Calculated properties

When K4SnS4 (space group P21) (no spin) is calculated with r2SCAN+rVV10, the calculated density is 2.55 g/cm^3 and the atomization energy per atom is 3.40 eV atom⁻¹.
When HfNbC2 (space group R-3m) is calculated with PBEsol, the net magnetization is 0.00 μ_B/atom.
When Sm2Os3Zn (space group P6_3/mmc) is calculated with r2SCAN, the formation energy is -0.22 eV atom⁻¹.
We ran r2SCAN on Al8C3N4 (space group R-3m) (non-spin-polarized) and found that its volume per atom is 10.9 Å³ per atom. Measurements on Al8C3N4 (R3m) find a volume of 10.93 Å³/atom (diffraction).
We ran r2SCAN on a (12-32) slab of PrWN3 (space group R3c) and found that its surface energy σ is 1.56 J/m².
When Ca5H2Si2O8 (space group P21/c) (ion: Cu, by: interstitial, directions: 1) is calculated with a search for hops corrected in HSE06 (with a learned potential, which alone relaxed some or all structures), the HSE06 migration barrier of interstitial Cu along the lowest-energy path is 1.82 eV.
We ran r2SCAN on the (110) surface of zinc-blende AlP (space group F-43m) (remark: on (110), next to Al and P) and found that its H2 dissociated-state energy with the fragments next to each other (r2SCAN meta-GGA) is -0.45 eV.
We ran r2SCAN+D3 on osmium triiodide (OsI3) (space group P6_3/mcm) and found that its calculated density is 7.19 g/cm^3 and its density of states at the Fermi energy is 0.84 per eV per atom.